First-principles data

Formula & Space group & Case & Functional & Remark & Result & experiment \\
\hline
Ti$_2$Ag$_3$ & C2/m & - & SevenNet-l3i5 (machine-learned potential) & - & bulk modulus K 115 GPa & - \\
LiZn$_2$ScSe$_4$ & I-42m & in the unit cell of LiZn$_2$GaSe$_4$ & DFT (PBEsol) & without LO-TO splitting & top zone-centre optical mode 400 cm⁻¹ & - \\
BeAgAuGeS$_4$ & I-4 & - & r2SCAN meta-GGA & - & heat of formation -0.41 eV/atom & - \\
double perovskite strontium aluminum niobate & - & - & HSE06 hybrid DFT & - & heat of formation -3.15 eV/atom & - \\
Cs$_2$I$_5$Cl & R-3m & - & DFT (PBEsol) & - & static relative permittivity 10.7 & - \\
kesterite copper cadmium germanium sulfide & I-4 & - & GW (G0W0 from r2SCAN) & - & theoretical E$_{gap}$ 1.14 eV & Cu2CdGeS4 (orthorhombic wurtzite-like, Pmn21): band gap = 2.05 eV (quoted from earlier experiment) \\
WAl & Fd-3m & - & DFT (PBEsol) & - & bulk modulus K 213 GPa & - \\
SrCaTi$_2$N$_4$ & P4mm & - & DFT-LDA & doubtful: it includes the strain energy of another functional's geometry & heat of formation -1.75 eV/atom & - \\
MnRh$_2$Ga & Fm-3m & -0.75% [001] uniaxial strain & DFT (PBEsol) & - & density of states N(E) averaged over approximately E$_F$ ± 0.2 eV 0.619 states/eV per atom; mean Fermi speed 2.179 10⁵ m/s; degree of spin polarisation around E$_F$ 86.94 %; maximum local spin moment 3.403 μB; E$_{strain}$ 0.448 meV per atom; uniaxial stress σ (positive in tension) -1.440 GPa & - \\
YCd & R-3m & - & WC & - & density of states N(E) averaged over approximately E$_F$ ± 0.4 eV 0.949 states/eV per atom & - \\
La$_2$PtCuP$_2$ & P-6m2 & - & DFT (PBEsol) & - & in-plane ρ$_0$ × λ (⊥ c) 15.02 10⁻¹⁶ Ω m²; c-axis resistivity–mean free path product 27.57 10⁻¹⁶ Ω m²; Poisson's ratio (Hill) 0.308; polycrystalline P-wave velocity 4.685 km/s; v$_t$ (polycrystal) 2.466 km/s; elastic Debye temperature θ$_D$ 301.5 K & - \\
Rb$_2$NaInF$_6$ & I4/m & - & DFT (PBEsol) & - & theoretical E$_{gap}$ 5.47 eV & - \\